Calculations on cubanite (CuFe2S3) (space group Pnma) with PBE+U yield an isotropic shear modulus of 13.8 GPa, an isotropic Young's modulus of 38.3 GPa, an isotropic Poisson's ratio of 0.393, an elastic constant C11 of 79.8 GPa, an elastic constant C12 of 42.2 GPa and an elastic constant C13 of 45.8 GPa. With rVV10, we obtain for layered CoLiO2 (space group R-3m, no. 166) a calculated band gap of 1.1 eV. Measurements on Y (P63/mmc) find a longitudinal speed of sound of 4.38 km/s, a transverse speed of sound of 2.38 km/s (293 K) and a Debye temperature of 256 K (hexagonal, low-temperature value). Calculations on hcp Y with revTPSS yield a longitudinal speed of sound of 4.17 km/s, a transverse speed of sound of 2.47 km/s and a Debye temperature of 256 K. As measured, EuS (Fm-3m) has a Debye temperature of 276 K (NaCl type, from elastic constants). With PBE0, we obtain for rock-salt EuS (space group Fm-3m) a Debye temperature of 278 K. Experiment gives OsTe2 (Pa-3) a = 6.382 Å (pyrite type). With r2SCANh, we obtain for pyrite-type OsTe2 a lattice constant a of 6.418 Å. With PBE+U, we obtain for inverse spinel NiFe2O4 (space group Imma) (remark: the highest of several in any direction) a LO phonon at Γ of 652 cm⁻¹. Experimentally, K2O5Si2 (Cc) has a volume of 15.15 Å³/atom (150 K, diffraction). Calculations on K2O5Si2 (space group Cc, no. 9) with vdW-DF-cx yield a volume of 15 Å³/atom. As measured, Na2O4W (Fd-3m) has a static permittivity of 5.6 (powder, microwave dielectric measurement at 13.1 GHz). Calculations on Na2O4W (space group Fd-3m, no. 227) with RPBE yield a static dielectric constant of 7. Calculations on double perovskite AlCa2NbO6 with B3LYP yield a calculated least direct gap of 5.49 eV. With optB88-vdW, we obtain for F6Rb2Zr (space group P-3m1, no. 164) (remark: without LO-TO splitting) a highest zone-center phonon frequency of 564 cm-1. Calculations on IrSn2 (space group Fm-3m) with DFT-r2SCAN yield a cohesive energy of 4.85 eV per atom. Calculations on C40 Si2V (space group P6422, no. 181) with revPBE+D3 yield a net magnetic moment of 0.0 μB/atom.